{"compound": "Fe2Si8As3P5", "space_group": "P1", "method": "GGA-PBEsol", "formation energy [eV/atom]": -0.28}
{"compound": "NaO2Br", "space_group": "P21/c", "system": "(010) surface plane, 17.0 Å thin film", "method": "MS-PBEl", "ionization potential [eV]": 4.55}
{"compound": "SrRhGeSi2", "space_group": "I4mm", "system": "neutral Sr monovacancy, 25-atom supercell, elemental reference states", "method": "r²SCAN", "formation energy [eV]": 3.76}
{"compound": "MgTl2SnS4", "space_group": "I-42m", "system": "neutral Sn vacancy, 32-atom cell, from the pure elements", "method": "GGA-PBEsol", "remark": "doubtful: the cell's symmetry or starting geometry may have kept it from a lower structure", "formation energy [eV]": 5.22}
{"compound": "Ni5PtAl2", "space_group": "I4/mmm", "method": "r²SCAN", "magnetic moment [μB/atom]": 0.23}
{"compound": "zirconium disilicide (ZrSi2)", "space_group": "C2/c", "system": "substitutional Pt on the Si site (next to 4 Si and 4 Zr), 1 out of 20", "method": "r²SCAN", "lattice constant a [Å]": 3.702, "lattice constant b [Å]": 14.86, "lattice constant c [Å]": 3.668, "mean distance from the doped site to its 8 nearest neighbours [Å]": 2.716, "change in volume per atom [%]": 0.346}
{"compound": "caesium hydride (CsH)", "space_group": "P63/mmc", "system": "(10-10) surface plane, 18.6 Å thin film", "method": "LDA", "ionization potential [eV]": 2.00}
{"compound": "Ir8Rh", "system": "slab cut parallel to the (100) plane, slab thickness ca. 8 Å, Miller indices {110} referred to the underlying cubic lattice", "method": "MS1", "density of states within about 0.2 eV of the Fermi level [states/eV per atom]": 1.114}
{"compound": "Ba8As4SeS", "space_group": "F-43m", "method": "PBEsol+D3(BJ)", "hole mass (harmonic mean over directions) [m_e]": 1.331, "energy of mixing from Ba4As2S and Ba4As2Se in the Fd-3m structure [meV/atom]": 0.757}
{"compound": "Co2TlSe2", "space_group": "I4/mmm", "system": "(101) surface plane, 3.6 Å thin film", "method": "LDA", "density of states within about 0.2 eV of the Fermi level [states/eV per atom]": 1.036}
{"compound": "TiTa2Nb5", "space_group": "I4/mmm", "method": "TASK", "density of states within about 0.4 eV of the Fermi level [states/eV per atom]": 1.391}
{"compound": "Na2PtS2", "space_group": "Cmc21", "system": "substitutional Cl on the S site (7-fold site), 1 out of 12", "method": "GGA-PBEsol", "substitution energy [eV]": 0.72}
{"compound": "CsRbPdSe2", "space_group": "Imm2", "system": "(010) surface plane, 15.2 Å thin film", "method": "PET-OMAD-S (machine-learned potential)", "surface energy [J/m2]": 0.36}
{"compound": "potassium trifluorostannate(II) (KSnF3)", "space_group": "R-3", "system": "(10-11) surface plane, 16.0 Å thin film", "method": "r²SCAN", "ionization potential [eV]": 5.11}
{"compound": "GeSi13", "space_group": "Cm", "method": "HSE", "theoretical widest gap near the Fermi level [eV]": 1.057, "theoretical gap between filled and empty levels [eV]": 1.057}
{"compound": "Rh3Cu", "space_group": "P-6m2", "system": "(11-20) surface, 4.0 Å film", "method": "r²SCAN", "density of states within about 0.2 eV of the Fermi level [states/eV per atom]": 1.335}
{"compound": "K3TcC4N4O2", "space_group": "P-1", "method": "PBE0", "theoretical widest gap near the Fermi level [eV]": 4.621, "theoretical gap between filled and empty levels [eV]": 4.621}
{"compound": "lanthanum orthoniobate (LaNbO4)", "space_group": "I41/a", "method": "HSE", "theoretical widest gap near the Fermi level [eV]": 5.790, "theoretical gap between filled and empty levels [eV]": 5.790, "experiment": "LaNbO4 (C2/c): optical gap = 4.35 eV (from a fit that allows for excitons, at an unstated temperature, by diffuse reflectance, on a powder)"}
{"compound": "Ge2N2O", "space_group": "Cm", "system": "Rh substituting for Ge, 1 in 12", "method": "GGA-PBEsol", "remark": "doubtful: it relaxed to a cell whose proportions differ from the given one's by over 8%", "substitution energy [eV]": 4.67}
{"compound": "HfTi2SiO8", "space_group": "P2", "system": "neutral Ti monovacancy (site 1 of 2), 24-atom supercell", "method": "HSE", "remark": "doubtful", "theoretical widest gap near the Fermi level [eV]": 1.392}
{"compound": "lanthanum copper oxytelluride (LaCuOTe)", "space_group": "P4/nmm", "system": "neutral Te monovacancy, 32-atom supercell, elemental reference states", "method": "HSE", "remark": "doubtful: it includes the strain energy of another functional's geometry", "formation energy [eV]": 2.84}
{"compound": "TaW5Mo4", "space_group": "P4/mmm", "method": "GGA-PBEsol", "bulk modulus [GPa]": 296}
{"compound": "MgHf3N4", "space_group": "Pm-3m", "system": "neutral N monovacancy (next to 6 Hf), 32-atom supercell", "method": "OFR2", "density of states within about 0.4 eV of the Fermi level [states/eV per atom]": 0.181}
{"compound": "In3Ga5Se4S4", "space_group": "P3m1", "system": "substitutional Bi on the Se site (site 4 of 4), 1 out of 12", "method": "r2SCAN+rVV10", "substitution energy [eV]": 2.57}